| formula | space group | case | theory | remark | result | observed |
|---|---|---|---|---|---|---|
| K3CeAs2S8 | P21/c | - | HSEsol | - | net moment 0.1 μB/atom | - |
| orthorhombic MgCdZn$_{3}$Se$_{5}$ | Imm2 | - | r2SCAN | - | volume 25 Å³/atom | - |
| orthorhombic Y$_{2}$SeO$_{5}$ | Aem2 | - | r²SCAN+rVV10 | - | mean electron mass 1.76 m_e | - |
| InTe-II | - | P = 1.5 GPa | HSE06 | - | volume 29 Å³/atom | InTe (Fm-3m) at ambient pressure: volume = 29.22 Å³/atom (diffraction) |
| orthorhombic Y$_{2}$Cu$_{2}$Ga | Cmmm | - | PBEsol | - | density of states within about 0.2 eV of the Fermi level 0.708 states/eV per atom | - |
| rock salt ZnO | - | -1% [111] uniaxial strain | r2SCAN | - | volume 10 Å³/atom | unstrained ZnO (P63mc): volume = 11.80 Å³/atom (diffraction) |
| rhombohedral Nb$_{2}$ZnAl$_{3}$ | R-3m | - | r2SCAN | - | energy of formation -0.4 eV/atom | - |
| orthorhombic LiTaS$_{3}$ | Pnma | +2% isotropic strain within the (010) plane | r2SCAN | - | volume 20 Å³/atom | - |
| rhombohedral Rh$_{4}$CoSi$_{2}$ | R-3m | magnetic moments in a 120° spiral | HSE12s | - | largest spin moment on one atom 2.417 μB | - |
| triclinic C$_{9}$H$_{7}$N$_{3}$OSe | P-1 | - | PBEsol+D3 | doubtful | mean electron mass 4.82 m_e | - |
| Fe2Co2Sn | R-3m | - | r2SCAN | - | net moment 1.8 μB/atom | - |
| cubic Ba$_{3}$BiO | Pm-3m | -1% isotropic strain within the (111) plane | WC | - | volume 31 Å³/atom | - |
| cubic YPo | Fm-3m | - | WC | - | calculated band gap 0.0 eV | - |
| orthorhombic V$_{5}$Ge | Cmmm | -0.75% isotropic strain within the (100) plane | r2SCAN | - | calculated band gap 0.0 eV | - |
| rhombohedral MgZnAl$_{4}$Se$_{8}$ | R3m | - | MACE-MPA-0 (machine-learned potential) | - | lowest optical phonon at the zone centre (negative if imaginary) 48.49 cm⁻¹ | - |
| tetragonal Sc$_{2}$OsAu | P4/mmm | - | HSE06 | - | volume 18 Å³/atom | - |
| MoAl5 | P321 | - | r2SCAN | - | density of states within about 0.4 eV of the Fermi level 0.217 states/eV per atom | - |
| rhombohedral Cd$_{2}$Zn$_{3}$S$_{2}$Te$_{3}$ | R3m | +2% isotropic strain within the (0001) plane | HSE06 | - | strain normal to the (0001) plane -1.276 % | - |
| Pu | Fddd | +3.6% biaxial strain in the (010) plane | MACE-MPA-0 (machine-learned potential) | without LO-TO splitting | top optical phonon 149 cm-1 | - |
| VFe2C | Pna21 | -2.25% uniaxial strain along [100] | r2SCAN | doubtful | density of states within about 0.4 eV of the Fermi level 0.626 states/eV per atom; spin polarisation near the Fermi level -33.43 %; largest spin moment on one atom 2.306 μB; energy relative to the unstrained cell 3.983 meV/atom; uniaxial stress, positive in tension -5.339 GPa | - |
| monoclinic PdNi$_{2}$ | C2/m | - | PBEsol | - | net moment 0.6 μB/atom | - |
| tetragonal LiHg$_{2}$AlSe$_{4}$ | I-42m | - | r2SCAN | - | hole mass (harmonic mean over directions) 0.294 m_e | - |
| orthorhombic La$_{4}$PtSe$_{3}$ | Cmmm | -0.5% [010] uniaxial strain | r2SCAN | - | density of states within about 0.2 eV of the Fermi level 0.690 states/eV per atom; energy relative to the unstrained cell 0.248 meV/atom; uniaxial stress, positive in tension -0.534 GPa | - |
| LuCuP2Se6 | P-31c | - | B3LYP | - | calculated band gap 2.4 eV | - |